crystal, symmetry, case, functional, volume per atom [Å^3/atom], experiment
BaSrRu2O6, P4/mmm, -4.5% biaxial strain in the (001) plane, DFT-PBE, 12.4, -
NiAs-type PtSn, P63/mmc, -3% uniaxial strain along [11-20], DFT (LDA), 19.4, unstrained PtSn (P63/mmc): volume = 19.81 Å³/atom (diffraction)
monoclinic In5Al3N8, "C2/m, monoclinic", -, DFT-PBEsol, 11.0, -
trigonal TiAl5, "P-3m1, trigonal", -, DFT-PBEsol, 16.2, -
cubic CuTa, "Pm-3m, cubic", -, DFT-PBEsol, 14.6, -
1T-hafnium(IV) selenide, -, -, DFT (LDA), 23.2, -
orthorhombic TaNb3C2N2, "Pmm2, orthorhombic", +1% biaxial strain parallel to (001), DFT-r2SCAN, 11.3, -
tetragonal ZrTaSi2, "P4/mmm, tetragonal", -, DFT-r2SCAN, 18.1, -
tetragonal PbSnHf2O6, "P4/mmm, tetragonal", -, SevenNet-l3i5 (machine-learned potential), 14.3, -
trigonal SiGe, "P-3m1, trigonal", +4.5% biaxial strain parallel to (0001), DFT (LDA), 22.2, -
tetragonal VGeSi, "I4mm, tetragonal", -, DFT-PBEsol, 13.4, -
WC-type tantalum(III) nitride, -, -, DFT (LDA), 10.4, volume = 10.78 Å³/atom (diffraction)
trigonal MgZn2S2Se, "P3m1, trigonal", pressure: 2 GPa, DFT (LDA), 20.4, -
tetragonal Ta5NbSb2, "P-4m2, tetragonal", -1% biaxial strain parallel to (001), DFT-PBE, 18.3, -
rhombohedral Al2NP, "R3m, rhombohedral", +2% biaxial strain parallel to (0001), r2SCAN+rVV10, 15.4, -
trigonal ScInGaN3, "P3m1, trigonal", -1.6% biaxial strain parallel to (10-10), DFT-PBE, 11.3, -
Sr3CdF8, Pm-3m, -, PET-MAD-S 1.6 (machine-learned potential), 15.4, -
B2 RuTa, "Pm-3m, cubic", -, SCAN, 15.5, volume = 16.19 Å³/atom (diffraction)
ZnGe2O5, P-1, -, rigid-ion Morse (force field), 10.6, -
hexagonal zinc telluride, "P6422, hexagonal", -, PET-MAD-S 1.6 (machine-learned potential), 26.0, ZnTe (F-43m): volume = 28.22 Å³/atom (diffraction)
orthorhombic Pb3CdTe4, "Imma, orthorhombic", -1.6% biaxial strain parallel to (100), PET-OMAD-S (machine-learned potential), 30.9, -
Li4NbO4, I4/m, -, DFT-PBEsol, 10.5, -
monoclinic Ti4NbN5, "C2/m, monoclinic", +0.75% biaxial strain parallel to (100), DFT-PBE, 9.9, -
orthorhombic CoNiGe2, "Pmn21, orthorhombic", -, DFT-PBE, 13.5, -
tetragonal Sc4YN5, "I4/mmm, tetragonal", -, DFT-PBE, 12.3, -
Ca3P2O8, R-3m, -, MACE-MPA-0 (machine-learned potential), 11.9, volume = 11.42 Å³/atom (diffraction)
orthorhombic Ca4Co6O13, "Fmm2, orthorhombic", -, PBE+U, 16.1, -
HfGa, P-6m2, -, DFT-PBEsol, 19.0, HfGa (Pbcm): volume = 18.35 Å³/atom (diffraction)
monoclinic Mg7CdO8, "P2/m, monoclinic", -, PET-OMat-S (machine-learned potential), 10.2, -
ZrMoN2, P-3m1, at 7.5 GPa, AM05, 10.6, -
rhombohedral PbSnSTe, "R3m, rhombohedral", -, MACE-MPA-0 (machine-learned potential), 30.6, -
bcc indium metal, -, -, MACE-MPA-0 (machine-learned potential), 27.5, In (I4/mmm): volume = 25.49 Å³/atom (diffraction)